At the MACE-MPA-0 (machine-learned potential) level, ordered Sn0.5Si0.25Ge0.25O2 in Pm, No. 6 shows a volume per atom of 11 Å^3/atom.
According to PBE+D3(BJ), Al2InGa9Se3S9 in P31m has a volume per atom of 23 Å^3/atom.
According to PBE+D3(BJ), the (110) surface of chalcopyrite AgGaS2 (4.0 Å film) has an ionization energy of 6.3 eV.
At the PBEsol level, a neutral O vacancy in KTaO3 in Pm-3m (35-atom cell) (remark: doubtful: the moment doesn't fit the electron count, so bands are partly filled on this k-mesh) shows a net spin magnetization integrated over the cell of 1.303 μB and a highest spin moment of any atom of 0.134 μB.
At the PBE level, ordered Ga0.2Al0.8N in C2/m, No. 12 shows an electron effective mass m* of 0.40 m_0.
According to LDA, the (11-20) surface of anti-CdI2-type Ti2O in P-3m1, No. 164 (4.5 Å film) has an average DOS within approximately ±0.2 eV of the Fermi level of 1.043 states/eV per atom.
According to optB88-vdW, an atomically thin sheet of PtSeTe in P3m1, No. 156 (1 layer) (remark: doubtful) has an EA of 4.8 eV.
According to PBE, PtNiTe2 in P-3m1, No. 164 has a lattice constant a of 4.173 Å and a unit-cell edge length c of 5.421 Å.
At the PBE level, the (11-20) surface of CoNi2Si6 in P-3m1 (5.7 Å film) shows a work function Φ of 5.0 eV.
According to PBE+D3(BJ), an atomically thin sheet of VTaTe4 in P2/m, No. 10 (1 layer) has a net magnetic moment μ of 0.3 μB per atom.
According to PBEsol, Ta2NbWC4 in P3m1, No. 156 has an average DOS within approximately ±0.4 eV of the Fermi level of 0.252 states/eV per atom.
According to PET-OMat-S (machine-learned potential), BaAsBr in Cc, No. 9 (remark: without LO-TO splitting) has an ω_max(Γ) of 113 cm^-1.
According to PET-OMat-S+D3(BJ) (machine-learned potential), neutral V_S (site 4 of 6) in ordered W0.25Mo0.75S1.5Se0.5 in P3m1, No. 156 (36-atom cell, from the pure elements) has a defect formation energy of 3.4 eV.
At the r2SCAN level, Ga_Al (next to 1 As and 3 P) in ordered AlP0.5As0.5 in Cm, No. 8 (under -3.6% of biaxial strain in the (11-20) plane ({110} on the underlying cubic axes), 1 in 18) shows a calculated largest gap near EF of 1.108 eV and a calculated E_gap (HOMO-LUMO) of 1.108 eV.
According to MACE-MPA-0 (machine-learned potential), SrYCoO4 in I4mm, No. 107 has a volume per atom of 13 Å^3/atom.
At the rSCAN level, ordered Ba0.75Sr0.25S in Pm-3m, No. 221 shows a calculated bandgap energy of 2.6 eV.
According to PBE, the (111) surface of In in Im-3m, No. 229 (8.8 Å film) (remark: doubtful) has an average DOS within approximately ±0.2 eV of the Fermi level of 0.427 states/eV per atom.
According to HSE06@PBE, the (001) surface of α-cristobalite SiO2 (8.8 Å film) has a calculated bandgap energy of 5.5 eV. Experimentally, bulk SiO2 (P3121) has a band gap of 8.6 eV (XPS valence edge plus core-level electron energy loss onset).
At the rev-vdW-DF2 level, S_N (site 2 of 2) in B3C6PN2 in P1, No. 1 (1 in 8) (remark: doubtful: it includes the strain energy of another functional's geometry) shows a ΔE_sub of 4.5 eV.
At the revPBE level, neutral V_Ge (site 2 of 2) in GeSi5 in P3m1, No. 156 (48-atom cell, Si-rich) (remark: doubtful: it includes the strain energy of another functional's geometry) shows a defect formation energy of 3.3 eV.
According to AM05, In_Sn in SrSnO3 in R-3, No. 148 (1 in 6) has a net spin magnetization integrated over the cell of 1 μB and a highest spin moment of any atom of 0.154 μB.
At the r²SCAN+D3(BJ)-ATM level, B substituting for C (site 4 of 5) in GeC in P3m1 (1 in 20) (remark: doubtful) shows a ΔE_sub of 0.9 eV.
According to PBE, the (11-20) surface of CoAg in P-6m2 (5.4 Å film) has a work function Φ of 4.3 eV.
According to PBE, neutral V_Sb (6-fold site) in a sheet of Sb2STe2 (35-atom cell, from the pure elements) (remark: doubtful: it includes the strain energy of another functional's geometry) has a defect formation energy of 1.4 eV.